DFT results

formula  symmetry  system  method  atomic volume [Å³/atom]  experimental value
BaFe₂HfO₆  P4/mmm  -  SevenNet-l3i5 (machine-learned potential)  12.0  -
Zn₂SSe  P3m1  -  SevenNet-0 (machine-learned potential)  21.9  -
Al₂Pb  P3̄m1  -  EAM (force field)  22.7  -
Zr₄GaAlC₂  P6̄m2  -  DFT (PBEsol)  16.8  -
indium (In)  I4₁/amd  -  DFT (PBE)  28.4  In (I4/mmm): volume = 26.14 Å³/atom (diffraction)
MoNb2N3  P-3m1  -  PET-OMAD-S (machine-learned potential)  10.3  -
HfO2  Pca21  -  PET-OMat-S (machine-learned potential)  11.2  HfO2 (P21/c): volume = 11.53 Å³/atom (diffraction)
purple plague (AuAl₂)  -  at 4 GPa  DFT (PBEsol)  17.4  AuAl2 (Fm-3m) at ambient pressure: volume = 18.00 Å³/atom (diffraction)